{"formula": "AuBaSi", "sg": "P-6m2", "xc": "PBEsol", "density of states within about 0.4 eV of the Fermi energy [states/eV per atom]": 0.690}
{"formula": "Co3Fe3MnPt", "sg": "Pmm2", "case": "1/1 superlattice", "xc": "MACE-MPA-0 (machine-learned potential)", "Debye temperature from elastic wave velocities [K]": 344.7}
{"formula": "Co2MgNi2Zr", "sg": "Imm2", "case": "1/1 superlattice", "xc": "EAM (force field)", "Hill shear modulus [GPa]": 58.72, "E_VRH [GPa]": 156.0, "highest Γ-point phonon frequency of the simulation cell [1/cm]": 355.7, "ν_VRH": 0.328, "longitudinal sound velocity vl (polycrystalline) [km s⁻¹]": 5.750, "S-wave velocity of the polycrystalline material [km s⁻¹]": 2.909}
{"formula": "STeW", "case": "atomically thin sheet, bilayer, 180° twist, S on top of W", "xc": "r2SCAN+D3(BJ)", "remark": "doubtful", "ionisation energy [eV]": 3.10}
{"formula": "As2CoMo", "sg": "P63/mmc", "xc": "r2SCAN", "a [Å]": 3.443, "c lattice constant [Å]": 11.55, "mass per unit volume [g/cm3]": 8.537, "⟨dNN⟩ [Å]": 2.408, "Co–neighbour distance averaged over the 6 closest atoms [Å]": 2.355}
{"formula": "BNNb4P2", "sg": "P-6m2", "case": "2/2 superlattice", "xc": "PET-OMat-S (machine-learned potential)", "K0 [GPa]": 201}
{"formula": "Ni3Sn", "sg": "Pmmn", "experimental value": "Ni3Sn (P63/mmc): band gap = 0 eV (a metal, no gap)", "xc": "r2SCAN", "calculated band gap [eV]": 0.00}
{"formula": "AuCaCoGeSi", "sg": "Imm2", "case": "3/3 superlattice", "xc": "PBEsol", "E_f [eV/atom]": -0.45}
{"formula": "Co3Ir4Ni3", "sg": "P4/mmm", "case": "1/1 superlattice", "xc": "vdW-DF-cx", "remark": "doubtful", "net magnetization [μB/atom]": 0.45}
{"formula": "Br6GeLiNaPb", "sg": "R3", "xc": "r2SCAN", "E_f [eV/atom]": -1.30}
{"formula": "chromium thiochloride", "case": "atomically thin sheet, bilayer, 0° twist, Cl atop Cr", "xc": "r2SCAN+rVV10", "remark": "doubtful", "ionisation energy [eV]": 7.01}
{"formula": "Pd3Sc2Y", "sg": "P4/mmm", "xc": "r2SCAN-L", "E_f [eV/atom]": -0.84}
{"formula": "Nb3Ru", "sg": "Cmcm", "xc": "r2SCAN", "atomic volume [Å3/atom]": 16.7}
{"formula": "Au5Sn", "sg": "R32", "experimental value": "volume = 17.88 Å³/atom (diffraction)", "xc": "HSE06", "atomic volume [Å3/atom]": 18.4}
{"formula": "PTe2Y3", "sg": "P-3m1", "xc": "MS-PBEl", "remark": "doubtful: it includes the strain energy of another functional's geometry", "E_f [eV/atom]": -1.55}
{"formula": "silver tetrafluoroaurate", "sg": "Pmmn", "case": "2/2 superlattice", "xc": "PBEsol+D3", "density of states within about 0.4 eV of the Fermi energy [states/eV per atom]": 0.493}